Simulation summary

ZnCAs2 (space group R-3m); LAK; average DOS within approximately ±0.2 eV of the Fermi level: 0.379 states/eV per atom; ⟨v_F⟩: 7.083 10⁵ m/s
HfNbC2 (space group R-3m), +3% biaxial strain parallel to (11-20), zero out-of-plane strain; HSE06 (remark: doubtful: the average over energy may be far from the value at the Fermi level itself, and can even change the other way); average DOS within approximately ±0.2 eV of the Fermi level: 0.292 states/eV per atom
VRuIrPt (space group Pmmm); LDA (VWN); average DOS within approximately ±0.2 eV of the Fermi level: 0.558 states/eV per atom; ⟨v_F⟩: 4.721 10⁵ m/s
Sr2Si3Al (space group P-6m2), constrained to the Sr2Ga3Al lattice; r2SCAN-L (remark: doubtful); average DOS within approximately ±0.2 eV of the Fermi level: 0.467 states/eV per atom
LaNiGa3 (space group I4mm); r²SCAN; average DOS within approximately ±0.2 eV of the Fermi level: 0.466 states/eV per atom
Pd5AgSi (space group P4/mmm); LDA; average DOS within approximately ±0.2 eV of the Fermi level: 0.457 states/eV per atom
LaNi2Ge2 (space group I4/mmm); WC; average DOS within approximately ±0.2 eV of the Fermi level: 0.839 states/eV per atom
BaIrNiCu (space group R3m), +0.8% biaxial strain in the (0001) plane; HISS; average DOS within approximately ±0.2 eV of the Fermi level: 0.249 states/eV per atom; strain energy: 2.423 meV atom⁻¹; ⟨σ_∥⟩ (tension positive): 2.352 GPa
Ni6Ge2Si (space group P-62m); PBEsol; average DOS within approximately ±0.2 eV of the Fermi level: 0.320 states/eV per atom
ZnAu3 (space group Pm-3m); PBEsol; average DOS within approximately ±0.2 eV of the Fermi level: 0.325 states/eV per atom; ⟨v_F⟩: 10.20 10⁵ m/s; Voigt–Reuss–Hill shear modulus: 21.74 GPa; isotropic Young's modulus in the Voigt–Reuss–Hill (VRH) scheme: 62.38 GPa; second-order elastic constant C11: 176.4 GPa; second-order elastic constant C12: 150.7 GPa
MgZr2Rh (space group P4mm), under an applied pressure of 1.5 GPa; PBEsol; average DOS within approximately ±0.2 eV of the Fermi level: 0.485 states/eV per atom; ⟨v_F⟩: 4.073 10⁵ m/s
V5Si (space group Cmmm); HSE06; average DOS within approximately ±0.2 eV of the Fermi level: 0.503 states/eV per atom
VTiCN (space group R3m); HSE06; average DOS within approximately ±0.2 eV of the Fermi level: 0.298 states/eV per atom; ⟨v_F⟩: 5.722 10⁵ m/s
L12 Pt3Cd, biaxially strained by -0.8% in the (001) plane; WC; average DOS within approximately ±0.2 eV of the Fermi level: 0.917 states/eV per atom; ⟨v_F⟩: 4.318 10⁵ m/s
NiCuTe (space group F-43m), -3% biaxial strain parallel to (001), zero out-of-plane strain; PBEsol; average DOS within approximately ±0.2 eV of the Fermi level: 0.456 states/eV per atom; ⟨v_F⟩: 6.597 10⁵ m/s; strain energy: 25.53 meV atom⁻¹; ⟨σ_∥⟩ (tension positive): -9.095 GPa
Heusler NbCo2Al (space group Fm-3m); LDA; average DOS within approximately ±0.2 eV of the Fermi level: 0.689 states/eV per atom; ⟨v_F⟩: 2.300 10⁵ m/s; electron spin polarization in an energy window around E_F: 3.80 %; highest spin moment of any atom: 0.885 μ_B [observed: ordered moment 0.67 μB (for Co)]
MoAl2 (space group P2/m); LDA; average DOS within approximately ±0.2 eV of the Fermi level: 0.693 states/eV per atom
InSn (space group P4/mmm), uniaxial [100] strain of +2%, laterally clamped; r²SCAN; average DOS within approximately ±0.2 eV of the Fermi level: 0.496 states/eV per atom; ⟨v_F⟩: 11.74 10⁵ m/s; tension-positive uniaxial stress: 1.590 GPa
WIr2 (space group Cmcm), constrained to the WNi2 lattice; HSE06; average DOS within approximately ±0.2 eV of the Fermi level: 0.387 states/eV per atom
Mg2Sn (space group P63/mmc), constrained to the Mg2Ga lattice; PBEsol+D3 (remark: doubtful); average DOS within approximately ±0.2 eV of the Fermi level: 0.360 states/eV per atom
Hf3Sb (space group Pm-3n); PBEsol; average DOS within approximately ±0.2 eV of the Fermi level: 1.159 states/eV per atom
HfTiB4 (space group P6/mmm); AM05; average DOS within approximately ±0.2 eV of the Fermi level: 0.134 states/eV per atom
Nb2V3Al (space group R-3m), biaxially strained by -2.4% in the (11-20) plane; LDA; average DOS within approximately ±0.2 eV of the Fermi level: 1.058 states/eV per atom
HfNbFe (space group Imma), constrained to the TaNbFe lattice; LAK; average DOS within approximately ±0.2 eV of the Fermi level: 0.707 states/eV per atom
RuIr2 (space group P-3m1); PBEsol; average DOS within approximately ±0.2 eV of the Fermi level: 0.903 states/eV per atom; ⟨v_F⟩: 6.481 10⁵ m/s; Voigt–Reuss–Hill shear modulus: 243.2 GPa; isotropic Young's modulus in the Voigt–Reuss–Hill (VRH) scheme: 600.6 GPa; second-order elastic constant C11: 735.6 GPa; second-order elastic constant C12: 220.0 GPa
Ti5Mo (space group P4/mmm); LDA (VWN); average DOS within approximately ±0.2 eV of the Fermi level: 1.990 states/eV per atom
NiW3B4 (space group Cm), [100], [010] shear strain component = +5.4%; AM05; average DOS within approximately ±0.2 eV of the Fermi level: 0.376 states/eV per atom
YCoSi (space group P4/nmm); vdW-DF; average DOS within approximately ±0.2 eV of the Fermi level: 0.897 states/eV per atom; electron spin polarization in an energy window around E_F: 17.32 %; highest spin moment of any atom: 0.130 μ_B
RhCu3 (space group Pmmm); WC; average DOS within approximately ±0.2 eV of the Fermi level: 0.904 states/eV per atom; ⟨v_F⟩: 3.249 10⁵ m/s
LuPd4In (space group F-43m); PBEsol; average DOS within approximately ±0.2 eV of the Fermi level: 0.545 states/eV per atom; Voigt–Reuss–Hill shear modulus: 48.16 GPa; isotropic Young's modulus in the Voigt–Reuss–Hill (VRH) scheme: 130.4 GPa; second-order elastic constant C11: 194.8 GPa; second-order elastic constant C12: 125.8 GPa; second-order elastic constant C44: 60.27 GPa
SiSn (space group P3m1), biaxially strained by -1.2% in the (10-10) plane; vdW-DF-cx; average DOS within approximately ±0.2 eV of the Fermi level: 0.189 states/eV per atom
ZrPt2S2Te4 (space group P3m1), biaxially strained by +0.75% in the (0001) plane; HSE06; average DOS within approximately ±0.2 eV of the Fermi level: 0.264 states/eV per atom